DFT results

crystal & symmetry & system & experimental value & theory & remark & result \\
\hline
O2SnZn & P4mm & at 1.5 GPa & - & HSEsol & - & calculated lowest direct band-gap energy E_dir 2.461 eV \\
CdCl2 & R-3m & - & volume = 24.94 Å³/atom (diffraction) & DFT-LDA & - & volume 22.2 Å^3/atom \\
W2Mo2Ge3Si5 & Amm2 & - & - & r2SCAN meta-GGA & - & DOS within ~0.4 eV of E_F 0.127 states/eV per atom \\
B3Cr5 & I4/mcm & -3.6% uniaxial deformation along [001] & - & PET-OMAD-S (machine-learned potential) & - & E(ε) − E(0) 15.58 meV per atom; uniaxial normal stress (compression negative) -16.41 GPa \\
Al2SbAs & R3m & - & - & PET-OMat-S (machine-learned potential) & - & lowest zone-center optical phonon frequency (negative if imaginary) 57.79 cm-1 \\
CoMoNiSi6 & I4mm & under biaxial strain of +1.5% in the (001) plane & - & PET-OMAD-S (machine-learned potential) & - & volume 13.8 Å^3/atom \\
Cr2FeLi3O6 & C2/m & - & - & PBE+U & - & net magnetization 0.00 μ_B/atom \\
ordered Ge0.375Si0.625 & Cmm2 & -1.6% uniaxial deformation along [010] & - & r2SCAN meta-GGA & - & d_max from Si to its first coordination shell 2.396 angstrom; average strain perpendicular to the loading direction 0.305 % \\
O6SnSr2Zr & P4/mmm & - & - & DFT (PBE) & - & calculated lowest direct band-gap energy E_dir 3.903 eV \\
Ge2NbO6Zr & Pmm2 & - & - & DFT (PBEsol) & - & lowest zone-center optical phonon frequency (negative if imaginary) -158.8 cm-1 \\
Al & - & - & - & vdW-DF-C09 & - & DOS within ~0.2 eV of E_F 0.385 states/eV per atom; Fermi velocity averaged over the Fermi surface 14.93 10⁵ m/s \\
NiSi2 & Fm-3m & at 6 GPa & - & PW91 & - & calculated bandgap energy 0.00 eV \\
InTe & Fm-3m & - & InTe (tetragonal TlSe-type, I4/mcm): band gap = 0.4 eV (77 K, scanning tunnelling spectroscopy) & WC & - & calculated bandgap energy 0.00 eV \\
Ga2MgO6Pb & R-3 & at 3 GPa & - & DFT (PBEsol) & - & hole eff. mass (directional harmonic avg.) 2.282 m₀ \\
ordered Sc0.25In0.5Ga0.25N & Cm & under biaxial strain of -1.5% in the (001) plane & - & SevenNet-0 (machine-learned potential) & - & volume 14.4 Å^3/atom \\
O5V2 & I4/mmm & - & O5V2 (rhombic, Pmmn): density = 3.357 g/cm³ (291 K) & DFT (PBE) & - & unit cell dimension a 4.976 angstrom; c lattice constant 8.811 angstrom; crystal density 2.769 g/cm3; average nearest-neighbor distance 1.791 angstrom \\
GeN4Si2Zn & I-4 & at 3 GPa & - & DFT (PBE) & - & DOS within ~0.2 eV of E_F 0.083 states/eV per atom \\
GeNbS8SiY & I-4m2 & - & - & DFT-LDA & - & volume 21.0 Å^3/atom \\
As2Ge2Te5 & P-3m1 & at 1 GPa & - & DFT (PBE) & doubtful: the gap is so narrow that the bands may be inverted & hole eff. mass (directional harmonic avg.) 0.039 m₀ \\
3C-CSi & - & +1.2% uniaxial deformation along [001] & unstrained CSi (F-43m): volume = 10.35 Å³/atom (diffraction) & MACE-MPA-0 (machine-learned potential) & - & volume 10.6 Å^3/atom \\
La4MgMn & F-43m & - & - & DFT (PBE) & - & ΔE_f 0.05 eV/atom \\
fluorite CdF2 & Fm-3m & at 12 GPa & CdF2 (Fm-3m) at ambient pressure: electron mass = 0.4 m_e & DFT (PBE) & - & average electron effective mass 0.39 m₀ \\
Mg2SSe & P3m1 & -1% uniaxial strain along [0001] & - & DFT-LDA & - & calculated lowest direct band-gap energy E_dir 2.667 eV \\
AlGa5P6 & P3m1 & +0.5% uniaxial deformation along [1-100] & - & MACE-MPA-0 (machine-learned potential) & - & E(ε) − E(0) 0.179 meV per atom; uniaxial normal stress (compression negative) 0.548 GPa \\
AsNO2Sr & P4/mmm & - & - & MACE-MPA-0 (machine-learned potential) & - & Debye temperature Θ_D from the average sound velocity 608.5 K \\
Ga3AlO6 & Cm & - & - & RPBE & - & hole eff. mass (directional harmonic avg.) 3.431 m₀ \\
ordered W0.5Mo0.5S2 & Cm & under biaxial strain of -3.6% in the (100) plane & - & GFN1-xTB (tight binding) & - & hole eff. mass (directional harmonic avg.) 0.907 m₀; E(ε) − E(0) 32.09 meV per atom; avg. in-plane stress (+ = tension) -8.838 GPa \\
Rh & - & - & bulk modulus = 282 GPa (fcc) & rSCAN & - & bulk modulus B 283 GPa \\
PdCu5Sn2 & Pm & -0.5% uniaxial strain along [100] & - & r2SCAN meta-GGA & - & unit cell dimension a 4.749 angstrom; lattice parameter b 4.392 angstrom; c lattice constant 5.518 angstrom; crystal density 9.545 g/cm3; average nearest-neighbor distance 2.629 angstrom; shortest Cu–neighbor distance in the first coordination shell 2.571 angstrom \\
LaNaOS & P4/nmm & - & - & DFT (PBE) & doubtful: the pseudopotential, basis or grid may have caused an error & lowest zone-center optical phonon frequency (negative if imaginary) -328.6 cm-1 \\
Cr2MgO4 & I41/amd & under biaxial strain of +2% in the (001) plane & unstrained Cr2MgO4 (I41/amd): volume = 10.31 Å³/atom (diffraction) & r2SCAN meta-GGA & - & volume 10.5 Å^3/atom \\
CsFe2In9 & Cmmm & - & - & DFT (PBE) & - & volume 25.5 Å^3/atom \\